Computed values

In₂AlP₂Sb in No. 44 (+1.5% (100) biaxial strain, out-of-plane dimension fixed) was studied in HSE06@PBE, where its calculated direct gap E_g,dir equals 0.714 eV.
ZnHgSeTe in No. 160 (-4.5% (10-10) biaxial strain, out-of-plane dimension fixed) was studied in GGA-PBE (remark: doubtful: the gap is so narrow that the bands may be crossed or inverted), where its calculated direct gap E_g,dir equals 0.020 eV.
ZrS2 in P21/c was studied in GGA-PBEsol, where its calculated direct gap E_g,dir equals 0.850 eV.
Ge₂SbBiTe₅ in No. 156 was studied in HSE06@PBE, where its calculated direct gap E_g,dir equals 0.681 eV.
MgZn₂S₃ in No. 156 was studied in GW (G₀W₀@PBE), where its calculated direct gap E_g,dir equals 3.584 eV.
ordered PbS₀.₂Te₀.₈ in No. 139 (under 3 GPa pressure) was studied in GGA-PBEsol (remark: doubtful: the gap is so narrow that the bands may be crossed or inverted), where its calculated direct gap E_g,dir equals 0.125 eV.
Experiment gives AlF3 (R-3c) a band gap of 11.0 eV (approximate value). Within PBE0, ReO3-type aluminium trifluoride is found to have a calculated direct gap E_g,dir of 11.64 eV.
monoclinic RbH2PO4 in P21/c was studied in GGA-PBE, where its calculated direct gap E_g,dir equals 5.162 eV.
A 2D sheet of ordered W₀.₅Mo₀.₅O₃ was studied in HSE, where its calculated direct gap E_g,dir equals 3.489 eV.
In experiments on Nb2O5 (orthorhombic, Pbam), the band gap is 3.5 eV. Within PBE0@PBE, Nb2O5 in Pmm2 is found to have a calculated direct gap E_g,dir of 4.609 eV.
Within PW91, SnCO₄ in No. 5 is found to have a calculated direct gap E_g,dir of 2.277 eV.
Within GGA-PBEsol, K6Si2O7 in P21/c (+2.4% uniaxial strain along [010], other dimensions held) is found to have a calculated direct gap E_g,dir of 3.564 eV.
tricesium bismuthide (Cs₃Bi) in No. 225 was studied in GGA-PBEsol, where its calculated direct gap E_g,dir equals 0.818 eV.
Within HSE, a sheet of SnSiSSe3 is found to have a calculated direct gap E_g,dir of 1.383 eV.
Within HSE06@PBE, HfZr3O8 in Pmm2 (+2.4% uniaxial strain along [001]) is found to have a calculated direct gap E_g,dir of 6.329 eV.
Within GGA-PBE, ordered Ga₀.₁₂₅Sc₀.₈₇₅N in No. 25 is found to have a calculated direct gap E_g,dir of 2.409 eV.
YScBN₃ in No. 12 was studied in GGA-PBE, where its calculated direct gap E_g,dir equals 0.743 eV.
Within B3LYP, TaVO₅ in No. 26 is found to have a calculated direct gap E_g,dir of 3.374 eV.
Sr₂HfSnO₆ in No. 87 (+2% strain along the [110] axis, no transverse cell relaxation) was studied in GGA-PBE, where its calculated direct gap E_g,dir equals 4.375 eV.
In the lab, unstrained MgO (NaCl type, Fm-3m) shows a band gap of 8.0 eV. h-magnesium monoxide (+2.25% strain along the [0001] axis, no transverse cell relaxation) was studied in GGA-PBE, where its calculated direct gap E_g,dir equals 3.138 eV.
In experiments on unstrained SiC (3C, F-43m), the smallest direct gap is 6.0 eV (298 K). Within GW (G₀W₀@PBEsol), 4H-carborundum in No. 186 (-2.4% isotropic strain within the (0001) plane) is found to have a calculated direct gap E_g,dir of 4.182 eV.
Experimentally, MgSiN2 (Pna21) has a smallest direct gap of 6.35 eV (film, optical transmittance). Within GW (G₀W₀@PBE), magnesium silicon nitride (MgSiN₂) in No. 156 (+1.5% (0001) biaxial strain, out-of-plane dimension fixed) is found to have a calculated direct gap E_g,dir of 2.532 eV.
In experiments on Ta2O5 (Amm2), the band gap is 4.0 eV (powder, diffuse reflectance). Within GGA-PBE, ditantalum pentoxide (Ta₂O₅) in No. 25 is found to have a calculated direct gap E_g,dir of 2.805 eV.
As measured, MnTe (P63/mmc) has a smallest direct gap of 1.3 eV (NiAs type, approximate). alpha-MnTe in P63/mmc was studied in MS2, where its calculated direct gap E_g,dir equals 0.888 eV.
Within r2SCAN0, MgHgZn₂O₄ in No. 156 (applied [0001]–[1-100] shear of +6.75%) is found to have a calculated direct gap E_g,dir of 1.960 eV.
Within HSEsol, Al₁₂P₆As₃BiSb₂ in No. 1 is found to have a calculated direct gap E_g,dir of 1.290 eV.
When GaAl2N3 (alloy, P63mc) is measured, the band gap is 4.87 eV (film, optical transmittance and reflectance). GaAl2N3 in C222 was studied in r²SCAN, where its calculated direct gap E_g,dir equals 3.828 eV.
Within r2SCAN+D3(BJ)-ATM, ordered Ge₀.₅Si₀.₅O₂ in No. 113 is found to have a calculated direct gap E_g,dir of 4.045 eV.
Within rSCAN, rubidium cadmium tribromide (RbCdBr₃) in No. 186 is found to have a calculated direct gap E_g,dir of 3.387 eV.
Bi₃SbSe₆ in No. 160 was studied in SCAN (remark: doubtful: the gap is so narrow that the bands may be crossed or inverted), where its calculated direct gap E_g,dir equals 0.133 eV.
In the lab, K0.5Bi0.5TiO3 (alloy, P4mm) shows an optical gap of 3.01 eV (ceramic, direct-gap Tauc plot, UV-visible Tauc plot). Within HSEsol, KBiTi₂O₆ in No. 225 is found to have a calculated direct gap E_g,dir of 3.202 eV.
Within GGA-PBEsol, Sr2ZrSnO6 in I4/m (+1.6% uniaxial strain along [001], other dimensions held) is found to have a calculated direct gap E_g,dir of 3.939 eV.